First-principles data

Formula; Symmetry; System; Theory; Atomic volume [Å³ per atom]; measured
ilmenite CdSnO3; R-3; -; rSCAN; 13.1; -
YPbPTe; P4/mmm; -; MACE-MPA-0 (machine-learned potential); 28.9; -
InAl5N5Sb; P3m1; under biaxial strain of -2% in the (0001) plane; r2SCAN meta-GGA; 13.5; -
CoNiSi2; Pmc21; under biaxial strain of -2.4% in the (001) plane; PET-OMat-S (machine-learned potential); 11.6; -
Ba2Zn3As2O2; I4/mmm; under biaxial strain of +3% in the (100) plane; PET-MAD-S 1.6 (machine-learned potential); 20.0; -
rock-salt AgCl; Fm-3m; -; PET-MAD-S 1.6 (machine-learned potential); 21.4; volume 21.33 Å³/atom (diffraction)
Cd2SeTe; P3m1; -; r2SCAN meta-GGA; 32.0; -
Pb8Se7Te; C2/m; -1% biaxial strain in the (100) plane; r2SCAN meta-GGA; 29.8; -
Ru3IrCo3; P3m1; -2% uniaxial deformation along [0001]; PET-OMat-S (machine-learned potential); 12.7; -
RbCoSn3O8; Cm; -; PBE+U; 13.4; -
fcc Ir; -; -; optB88-vdW; 14.7; volume 14.15 Å³/atom (diffraction)
niningerite (MgS); -; pressurized to 5 GPa; DFT (PBEsol); 16.7; MgS (Fm-3m) at ambient pressure: volume 17.61 Å³/atom (diffraction)
Ge11Si; P3m1; -; GFN1-xTB (tight binding); 24.1; -
K2TaNbS6; Pmm2; -; DFT (PBE); 25.5; -
L12 TiPt3; Pm-3m; -; DFT (PBEsol); 14.8; volume 14.80 Å³/atom (diffraction)
RuPdGe2; P21; under biaxial strain of +1.2% in the (001) plane; MACE-MPA-0 (machine-learned potential); 15.1; -
Ge2Si; C2/m; -; LAK; 22.8; -
alpha-Sn; Fd-3m; -; GFN1-xTB (tight binding); 34.4; volume 34.19 Å³/atom (diffraction)
Mg2Mn3AlSe8; R-3m; -; DFT (PBEsol); 21.9; -
CoNiB; Ima2; under biaxial strain of +1.6% in the (001) plane; DFT (PBEsol); 8.5; -
HfTi3C2N2; Pmm2; +3% uniaxial deformation along [010]; GFN1-xTB (tight binding); 10.1; -
YBaCuFeO5; P4mm; under biaxial strain of -0.5% in the (001) plane; PET-OMat-S (machine-learned potential); 13.5; -
Ta2Nb2AsP3; Pmm2; -2.4% uniaxial strain along [100]; DFT (PBEsol); 15.8; -
Fe8PtNi3; P-3m1; -0.75% uniaxial deformation along [0001]; DFT (PBEsol); 11.6; -
BiTaO4; Cmmm; -; SevenNet-l3i5 (machine-learned potential); 14.5; BiTaO4 (Pnna): volume 13.72 Å³/atom (diffraction)
SnGe; P-3m1; -; r2SCAN meta-GGA; 29.0; -
periclase (MgO); -; -; DFT (PBEsol); 9.3; volume 9.31 Å³/atom (296 K, diffraction)
CdZn3S2Te2; P-4m2; -; RPBE; 27.0; -
Rb2Co4Zn2O7; P42/mnm; -; PBE+U; 13.9; -
La2AuAlSe5; P3m1; -; rev-vdW-DF2; 27.5; -
Sn2SSe2Te; P-3m1; -; PBE+D3(BJ); 25.8; -
BaLa2TiO6; R32; -; PET-MAD-S 1.6+D3(BJ) (machine-learned potential); 17.6; -